DFT results

Task: estimate the PET-OMat-S (machine-learned potential) result for Au3CuNi2Sn2 in Amm2, #38.
Answer: formation energy -0.01 eV/atom

Task: estimate the r²SCAN result for In5GaN6 in P-4m2, #115.
Answer: volumetric mass density 6.767 g/cm3, mean nearest-neighbour distance 2.119 Å, a-axis lattice constant 3.472 Å, lattice parameter c 14.82 Å and average distance from the N site to its 4 nearest neighbors 2.132 Å

Task: estimate the HSE06@PBE result for Ga3AlP2As2 in Pmm2, #25 (uniaxial strain ε = +1% along [001]).
Answer: computed direct gap Eg,dir 1.824 eV

Q: What does GGA-PBE give for a sheet of HfSeTe?
A: The a-axis lattice constant is 3.868 Å, the mean nearest-neighbour distance is 2.755 Å, the thickness t measured between outermost atomic centres is 3.341 Å, the minimum distance from Se to its nearest neighbors is 2.680 Å and the longest Se bond length in the first coordination shell is 2.680 Å.

Task: estimate the GGA-PBE result for LaMn2Li3 in P6/mmm (+2.4% uniaxial strain along [1-100]).
Answer: computed electronic band gap 0.00 eV

Task: estimate the HSE06@PBE result for KSbO2 in R-3m, #166.
Answer: computed direct gap Eg,dir 2.512 eV

Task: estimate the GGA-PBE result for an atomically thin sheet of BiSbSeTe2.
Answer: valence band maximum below the vacuum level 5.29 eV

Task: estimate the AM05 result for HfSF2 in P4/mmm, #123.
Answer: bulk elastic modulus 104 GPa

Q: What does PBE+D3(BJ) give for tungsten trisulphide in P-421m, #113?
A: The formation energy is -0.22 eV/atom.

Q: What does GGA-PBE give for MgHgO2 in P3m1?
A: The atomic volume is 15.0 Å^3/atom.

Q: What does HSE06@PBE give for GaAlN2O8 in C2, #5 (ε_biax = -0.8% in the (001) plane)?
A: The computed electronic band gap is 6.26 eV.

Task: estimate the MACE-MPA-0 (machine-learned potential) result for FeLa2BiO6 in R-3, #148 (uniaxial strain ε = +0.8% along [1-100]).
Answer: E_strain 0.332 meV/atom and uniaxial stress (tension positive) 0.900 GPa

Q: What does LDA give for Mg3Cd3SeTe5 in P3m1, #156?
A: The effective mass of electrons is 0.10 m_0.

Q: What does rev-vdW-DF2 give for Sn2CGe in P-6m2?
A: The average DOS within approximately ±0.2 eV of the Fermi level is 0.692 states/eV per atom.

Q: What does GGA-PBE give for Zr4TaNbMo2N8 in Fmm2, #42 (ε_biax = +2% in the (001) plane)?
A: The computed electronic band gap is 0.00 eV.

Q: What does modified Tersoff (force field) give for hexagonal diamond Si in P63/mmc (-1.2% uniaxial strain along [1-100])?
A: The lowest Γ-point phonon frequency excluding acoustic modes (imaginary reported as negative) is 196.8 cm-1.

Q: What does GGA-PBE give for Tl2As2SnS6 in P-3 (+1.5% uniaxial strain along [0001])?
A: The harmonic mean of the directional hole effective masses is 1.310 m_0, the E_strain is 0.264 meV/atom and the uniaxial stress (tension positive) is 0.256 GPa.

Task: estimate the GGA-PBE result for anti-Ruddlesden-Popper Sr4Sb2O in I4/mmm.
Answer: atomic volume 31.1 Å^3/atom

Q: What does GGA-PBEsol give for Ba5Bi3 in P63/mcm, #193?
A: The a-axis lattice constant is 10.17 Å, the lattice parameter c is 7.778 Å, the volumetric mass density is 6.259 g/cm3, the mean nearest-neighbour distance is 3.543 Å, the minimum distance from Bi to its nearest neighbors is 3.492 Å and the longest Bi bond length in the first coordination shell is 4.496 Å.
In experiments on Ba5Bi3 (P63/mcm), a = 10.13, c = 7.79 Å (Mn5Si3 type, X-ray diffraction) and the density is 6.31 g/cm³ (Mn5Si3 type, X-ray diffraction).

Task: estimate the GGA-PBEsol result for SnSi7Ge8 in P-4m2, #115.
Answer: a-axis lattice constant 3.978 Å, lattice parameter c 22.47 Å, volumetric mass density 4.186 g/cm3, mean nearest-neighbour distance 2.424 Å, minimum distance from Si to its nearest neighbors 2.406 Å and longest Si bond length in the first coordination shell 2.418 Å

Q: What does LDA (VWN) give for PtPd3Ni2Si3 in Amm2, #38 (uniaxial strain ε = +3% along [100])?
A: The average DOS within approximately ±0.2 eV of the Fermi level is 0.233 states/eV per atom.

Q: What does GGA-PBE give for Zn2MgWO6 in I4/m?
A: The lowest Γ-point phonon frequency excluding acoustic modes (imaginary reported as negative) is -256.1 cm-1, the average high-frequency dielectric constant is 5.946 and the polarization-averaged long-wavelength refractive index is 2.438.

Q: What does SevenNet-0 (machine-learned potential) give for a sheet of VSe2 (-1% biaxial strain in its plane)?
A: The lowest Γ-point phonon frequency excluding acoustic modes (imaginary reported as negative) is 112.3 cm-1.

Q: What does PBEsol+D3 give for CdHgSSe in P3m1 (+1.6% uniaxial strain along [0001])?
A: The computed direct gap Eg,dir is 0.166 eV.

Task: estimate the LDA+SOC result for WNbS2Se2 in P3m1, #156 (ε_biax = +2.4% in the (0001) plane).
Answer: average DOS within approximately ±0.2 eV of the Fermi level 0.493 states/eV per atom

Task: estimate the PET-OMat-S (machine-learned potential) result for an atomically thin sheet of W3MoS7Te (+2.4% in-plane biaxial strain).
Answer: E_strain 15.55 meV/atom and average in-plane stress (tensile positive) 3.334 N/m

Task: estimate the revPBE result for an atomically thin sheet of HfPbTe2Se2.
Answer: average DOS within approximately ±0.2 eV of the Fermi level 0.429 states/eV per atom

Task: estimate the PET-OMat-S (machine-learned potential) result for Na5Sb5P6H2 in Cm, #8 (+3% shear deformation between [100] and [010]).
Answer: E_strain 0.761 meV/atom and shearing stress 0.338 GPa

Task: estimate the GGA-PBE result for ScCu3In2O6 in C2/m.
Answer: formation energy -1.54 eV/atom

Q: What does B3LYP give for low-cristobalite gallium orthophosphate (+1.6% axial strain along [010] at fixed cross-section)?
A: The computed direct gap Eg,dir is 6.721 eV.
In experiments on unstrained GaPO4 (P3121), the band gap is 7.1 eV.

Task: estimate the GGA-PBE result for CoCu2Ni in Cmmm, #65 (cell parameters taken from CoPt2Ni).
Answer: mean nearest-neighbour distance 2.652 Å and average distance from the Cu site to its 12 nearest neighbors 2.671 Å

Q: What does r²SCAN give for cobalt in Fm-3m, #225?
A: The atomic volume is 10.8 Å^3/atom.
In the lab, Co (Fm-3m) shows a volume of 11.13 Å³/atom (291 K, diffraction).